DFT results

formula, space group, case, lab value, method, remark, theoretical band gap [eV]
Na4TiO4, P-1, -, -, HSE, -, 4.95
CdGa4Sb4S, Cm, -, -, r2SCAN+rVV10, -, 0.57
Li2BaGeTe4, #121, -, -, HSE, -, 0.94
beta-MnO2, P42/mnm, -, band gap = 0.26 eV (powder), r2SCAN+U, -, 0.72
Sn3Se4, #166, -, -, HSE06+D3, -, 0.00
tin sesquioxide, #148, -, -, HSE, -, 3.54
galenobismutite (PbBi2S4), -, -, -, HSE, -, 1.53
Sr2Pd3Sb4, #139, -, -, r²SCAN, -, 0.00
Nd3GaTe2, #71, -, -, HSE, 4f levels left out, 0.00
BaY2ZnO5, #62, -, -, HSE, -, 4.72
Sr6CaSn(BO3)6, R-3, -, -, r²SCAN, -, 4.75
Y2Ni3Sn5, #36, -, -, r²SCAN, -, 0.00
Ge2TeS2, Cc, start: r²SCAN, -, GW (G0W0@r2SCAN), -, 2.28
Cu2ZnSiTe2Se2, #5, -, -, HSE, -, 1.36
Pd3Te2, #63, -, -, r2SCAN+rVV10, -, 0.00
X1-LSO, -, -, Lu2SiO5 (C2/c): optical gap = 6.6 eV (8 K), HSE, -, 6.35